HfPd (Cmcm): calculated and measured properties

Formation energy. Calculations give -0.684 eV/atom with DFT-r2SCAN, -0.689 eV/atom with WC, -0.686 eV/atom with r2SCAN+rVV10, -0.606 eV/atom with BEEF-vdW, -0.79 eV/atom with DFT-HSE06, -0.663 eV/atom with DFT-PBE, -0.672 eV/atom with RPA@r2SCAN, -0.677 eV/atom with DFT-PBEsol, -0.677 eV/atom with AM05, -0.676 eV/atom with PET-OMat-S (machine-learned potential), -0.698 eV/atom with PET-MAD-S 1.6 (machine-learned potential) and -0.69 eV/atom with r2SCAN+SOC. Measurements give -134.8 kJ/mol, or -0.6986 eV/atom (formation enthalpy, high-temperature mixing calorimetry at 1400 K).